Calculated properties

Task: estimate the GGA-PBEsol result for CsKSe (P4/nmm, No. 129).
Answer: K$_{0}$ 16 GPa

Task: estimate the PET-MAD-S 1.6 (machine-learned potential) result for Ca$_{3}$Sn$_{2}$GeTe$_{6}$ (P1, No. 1).
Answer: formation enthalpy -1.05 eV/atom

Task: estimate the HSE06 hybrid DFT result for RbBrF$_{2}$ (P6$_{3}$/mmc, No. 194) (under biaxial strain of -2% in the (0001) plane) (remark: without LO-TO splitting).
Answer: maximum zone-center phonon frequency (no LO-TO splitting) 514 cm^-1

Task: estimate the DD-r2SCANH result for C$_{2}$H$_{3}$AuClN (P2$_{1}$/m, No. 11).
Answer: calculated energy band gap 5.85 eV

Task: estimate the PET-OMat-S (machine-learned potential) result for Co$_{3}$NiGa$_{4}$Ge$_{4}$ (I$\bar{4}$2m, No. 121) (remark: not the ground state).
Answer: V/N 14.7 Å³/atom

Task: estimate the PET-OMat-S (machine-learned potential) result for Cs$_{4}$PI (R$\bar{3}$m, No. 166).
Answer: elastic tensor component C$_{44}$ 2.68 GPa, Poisson's ratio from the Hill-averaged bulk and shear moduli 0.352, speed of sound (longitudinal, polycrystalline) 1.657 km/s, isotropic aggregate V$_{S}$ 0.791 km/s and Debye temperature derived from elastic moduli 68.07 K

Q: What does rev-vdW-DF2 give for ordered ZrSe$_{1.5}$Te$_{0.5}$ (P3m1, No. 156)?
A: The density of electronic states g(E) within roughly 0.2 eV on either side of the Fermi level is 0.213 states/eV per atom, the G$_{Hill}$ is 21.49 GPa, the VRH-averaged elastic modulus E is 52.66 GPa, the elastic tensor component C$_{11}$ is 96.35 GPa, the elastic tensor component C$_{12}$ is 20.83 GPa and the elastic tensor component C$_{13}$ is 10.58 GPa.

Task: estimate the HSE06 hybrid DFT result for Cu$_{2}$ZnGeTe$_{4}$ (I$\bar{4}$, No. 82) (under biaxial strain of -1.5% in the (001) plane).
Answer: calculated energy band gap 0.69 eV

Task: estimate the DFT-LDA result for MnFePt$_{4}$Ni$_{4}$ (P2/m, No. 10) (remark: not the ground state).
Answer: net magnetic moment μ 0.84 μB/atom

Q: What does r2SCAN meta-GGA give for W$_{8}$NbMo (P$\bar{1}$, No. 2) (remark: doubtful)?
A: The density of electronic states g(E) within roughly 0.2 eV on either side of the Fermi level is 0.420 states/eV per atom.

Task: estimate the HSE06 hybrid DFT result for orthorhombic tridymite (SiO$_{2}$) (C222$_{1}$, No. 20) (under biaxial strain of -1% in the (001) plane).
Answer: V/N 15.2 Å³/atom
As measured, unstrained SiO2 (C2221) has a volume of 15.08 Å³/atom (diffraction).

Task: estimate the r2SCAN meta-GGA result for Al$_{3}$Cu$_{3}$NbTa (P4mm).
Answer: electron-phonon resistivity at 300 K 38.5 micro-ohm cm

Task: estimate the DFT-LDA result for BSeCl (Amm2, No. 38) (+2% [010] uniaxial strain) (remark: without LO-TO splitting).
Answer: maximum zone-center phonon frequency (no LO-TO splitting) 991 cm^-1

Q: What does vdW-DF2 give for TiAlNb2O8 (C222)?
A: The V/N is 12.8 Å³/atom.

Q: What does PET-MAD-S 1.6 (machine-learned potential) give for AgBSe$_{2}$ (Cc, No. 9) (at 8 GPa) (remark: doubtful)?
A: The V/N is 17.1 Å³/atom.

Task: estimate the MACE-MPA-0+D3(BJ) (machine-learned potential) result for 2-MnP4 (P-1) (+2% biaxial strain in the (010) plane, other dimensions held).
Answer: lowest zone-center optical phonon frequency (negative if imaginary) 102.3 cm^-1

Task: estimate the HSE06 hybrid DFT result for PtAl$_{6}$Si$_{2}$ (P$\bar{6}$2m, No. 189).
Answer: calculated energy band gap 0.00 eV

Q: What does AM05 give for HfCuNiAl (P6$_{3}$mc, No. 186)?
A: The formation enthalpy is -0.49 eV/atom.

Task: estimate the rev-vdW-DF2 result for MoPtAl$_{2}$ (P4/mmm, No. 123) (under biaxial strain of -2% in the (001) plane) (remark: without LO-TO splitting).
Answer: maximum zone-center phonon frequency (no LO-TO splitting) 355 cm^-1

Q: What does BEEF-vdW give for Al$_{2}$Si (P$\bar{3}$m1, No. 164)?
A: The lowest zone-center optical phonon frequency (negative if imaginary) is 199.7 cm^-1.

Q: What does HSE06 hybrid DFT give for NaBa$_{2}$SbO (P4/mmm, No. 123)?
A: The calculated energy band gap is 0.41 eV.

Task: estimate the DFT-LDA result for Al$_{3}$Ru$_{2}$ (P$\bar{3}$m1, No. 164) (at the lattice parameters of Al$_{3}$Ni$_{2}$).
Answer: density of electronic states g(E) within roughly 0.2 eV on either side of the Fermi level 0.275 states/eV per atom

Q: What does MACE-MPA-0 (machine-learned potential) give for ordered Hf$_{0.5}$Zr$_{0.5}$SnTe$_{4}$ (I$\bar{4}$m2, No. 119)?
A: The formation enthalpy is -0.34 eV/atom.

Q: What does TPSS give for GaAl2P3 (P31m)?
A: The calculated energy band gap is 1.78 eV.

Task: estimate the r2SCAN meta-GGA result for PbSnSSe (R$\bar{3}$m, No. 166) (ε$_{biax}$ = -3% in the (0001) plane, all other strains zero).
Answer: strain energy E$_{s}$ 19.56 meV/atom and mean in-plane stress (negative in compression) -4.119 GPa

Task: estimate the v2-sregTM result for Mg3Rh2Cu (Cmmm).
Answer: calculated energy band gap 0.00 eV

Task: estimate the vdW-DF2 result for ordered Zr$_{0.5}$Ti$_{0.5}$Se$_{2}$ (P2/m, No. 10) (under biaxial strain of +3% in the (100) plane).
Answer: strain energy E$_{s}$ 16.83 meV/atom and mean in-plane stress (negative in compression) 3.149 GPa

Task: estimate the HSE06 hybrid DFT result for Sn$_{7}$Ge$_{3}$PbSi (P3m1, No. 156).
Answer: V/N 31.1 Å³/atom

Task: estimate the vdW-DF2 result for PbAg2Se2 (P-3m1).
Answer: K$_{0}$ 41 GPa

Task: estimate the GW (G0W0@PBEsol) result for 6H-CdI$_{2}$ (P3m1, No. 156).
Answer: calculated lowest direct bandgap 3.612 eV
In the lab, CdI2 (P63mc) shows a smallest direct gap of 3.8 eV (at an unstated temperature, by optical reflectivity, on a single crystal).

Task: estimate the rev-vdW-DF2 result for PtSe$_{2}$I$_{6}$ (P$\bar{1}$, No. 2).
Answer: formation enthalpy -0.32 eV/atom

Q: What does r2SCANh give for GeZr$_{3}$O$_{8}$ (I$\bar{4}$2m, No. 121) (at the lattice parameters of HfZr$_{3}$O$_{8}$)?
A: The calculated energy band gap is 5.35 eV.